{"compound": "Pb₆Se₅Te", "space_group": "#47", "system": "sulfur incorporated on the selenium sublattice (site 2 of 3), substituted fraction x = 1/20", "method": "HSE06 hybrid DFT", "calculated widest gap near the Fermi level [eV]": 0.629, "calculated gap between filled and empty levels [eV]": 0.629}
{"compound": "Ba₂SiSSe₃", "space_group": "#11", "method": "HSE06 hybrid DFT", "calculated widest gap near the Fermi level [eV]": 3.365, "calculated gap between filled and empty levels [eV]": 3.365}
{"compound": "cryolite (sodium hexafluoroaluminate)", "system": "neutral vacant fluorine site (site 1 of 3), periodic cell with 40 atoms", "method": "HSE06 hybrid DFT", "calculated widest gap near the Fermi level [eV]": 6.374, "calculated gap between filled and empty levels [eV]": 1.879, "net spin moment of the cell [μB]": 1, "largest spin moment on one atom [μB]": 0.057}
{"compound": "Zn₅Cd₅S₈Se₂", "space_group": "#8", "system": "neutral vacant zinc site (site 2 of 5), periodic cell with 40 atoms", "method": "r2SCAN meta-GGA", "remark": "doubtful: the moment doesn't fit the electron count, so bands are partly filled on this k-mesh", "calculated widest gap near the Fermi level [eV]": 1.566, "calculated gap between filled and empty levels [eV]": 0.000}
{"compound": "InY₃O₆", "space_group": "#148", "system": "mercury incorporated on the indium sublattice (site 2 of 2), substituted fraction x = 1/4", "method": "AM05", "calculated widest gap near the Fermi level [eV]": 2.964, "calculated gap between filled and empty levels [eV]": 0.000, "experiment": "Y1.5In0.5O3 (alloy, Ia-3): band gap = 4.7 eV (film, UV-vis transmission)"}
{"compound": "Hg2Zn5Se7", "space_group": "Imm2", "method": "DFT (PBEsol)", "calculated widest gap near the Fermi level [eV]": 0.384, "calculated gap between filled and empty levels [eV]": 0.384}
{"compound": "MnTeMoO6", "system": "neutral Mo vacancy in a sheet, 36-atom cell", "method": "r²SCAN+rVV10", "calculated widest gap near the Fermi level [eV]": 0.593, "calculated gap between filled and empty levels [eV]": 0.593}
{"compound": "Zn₄BeS₅", "space_group": "#119", "system": "indium incorporated on the zinc sublattice (site 2 of 2), substituted fraction x = 1/20", "method": "DFT-LDA", "remark": "doubtful: the moment doesn't fit the electron count, so bands are partly filled on this k-mesh", "calculated widest gap near the Fermi level [eV]": 1.853, "calculated gap between filled and empty levels [eV]": 0.000}
{"compound": "Mn₂PbBr₆", "system": "tellurium incorporated on the bromine sublattice (next to 3 Mn) in a sheet, substituted fraction x = 1/18", "method": "r2SCAN meta-GGA", "calculated widest gap near the Fermi level [eV]": 1.939}
{"compound": "AuNa₂Rb₃Sb₂", "space_group": "#166", "method": "DFT (PBEsol)", "calculated widest gap near the Fermi level [eV]": 0.723, "calculated gap between filled and empty levels [eV]": 0.723}
{"compound": "AlPSiS", "system": "neutral silicon antisite on the aluminum site in a sheet, periodic cell with 48 atoms", "method": "HSE12s", "calculated widest gap near the Fermi level [eV]": 2.239, "largest spin moment on one atom [μB]": 0.032}
{"compound": "Al₆P₃As₂Sb", "space_group": "#8", "method": "HSE06 hybrid DFT", "calculated widest gap near the Fermi level [eV]": 1.454, "calculated gap between filled and empty levels [eV]": 1.454}